- C25H23NSe (C2): DD-r2SCANH computed smallest direct gap 3.735 eV
- Ba2SnTiO6 (Fm-3m): QSGW computed band gap 5.82 eV
- Sc2MnRu3 (P-3m1): mBEEF net moment 0.49 μB per atom
- ordered Si0.5Ge0.5 (P-6m2): PET-MAD-S 1.6 (machine-learned potential) (remark: without LO-TO splitting) top optical phonon 467 cm⁻¹ [experiment: Si0.5Ge0.5 (diamond-type random alloy, Fd-3m): highest zone-centre phonon = 490 cm⁻¹ (film, 300 K, Raman scattering)]
- TiNiPb (F-43m), on the lattice of TiPtPb: SCAN computed band gap 0.42 eV
- PbTaNO2 (P4/mmm): DFT (PBEsol) lowest optical phonon at the zone centre (negative if imaginary) -241.6 cm⁻¹
- Ba2Pd6GaAs (R-3m), -1.5% uniaxial strain along [0001], other dimensions held: r2SCAN meta-GGA mean distance to the nearest neighbour 2.609 Å, shortest distance from Ga to its first shell of neighbours 2.488 Å, longest distance from Ga to its first shell of neighbours 2.488 Å
- CdSc2CSn (P4/mmm): DFT (PBEsol) lowest optical phonon at the zone centre (negative if imaginary) 68.81 cm⁻¹
- LuTaSe4 (P2/c), +1.8% shear, axes [001] and [010]: PET-OMat-S (machine-learned potential) energy relative to the unstrained cell 0.484 meV/atom, shear stress 0.360 GPa
- molybdenum iron boride (P4/mbm), +1.6% (110) biaxial strain: DFT (PBEsol) reflectance at 589 nm 58.75 %, refractive index at 589 nm 3.687, extinction coefficient at 589 nm 3.712, refractive index at 193 nm 1.675, extinction coefficient at 193 nm 2.685
- VW3NiSi7 (Pmm2): r2SCAN meta-GGA density of states within about 0.4 eV of the Fermi level 0.482 states/eV per atom
- Co (R-3m): PBEsol+SOC density of states within about 0.2 eV of the Fermi level 0.983 states/eV per atom, largest spin moment on one atom 1.623 μB, largest orbital moment on one atom, in size 0.072 μB [experiment: Co (P63/mmc): ordered moment = 1.71 μB (powder, for Co)]
- ilmenite-type zinc metagermanate (R-3), +1.5% shear, axes [1-100] and [0001]: HSE06 hybrid DFT computed band gap 4.41 eV
- W7Ni (I4/mmm): MACE-MPA-0 (machine-learned potential) elastic constant C44 104.1 GPa, Poisson's ratio (Hill average) 0.356, longitudinal speed of sound in a polycrystal 4.821 km/s, transverse speed of sound in a polycrystal 2.276 km/s, elastic Debye temperature 305.8 K
- calcium orthostannate (Pbam), +1.5% (001) biaxial strain: HSE06+BSE refractive index at 589 nm with excitons 2.025
- HfSc2Pt2Ag3 (Amm2), at 10 GPa: r2SCAN meta-GGA density of states within about 0.2 eV of the Fermi level 0.503 states/eV per atom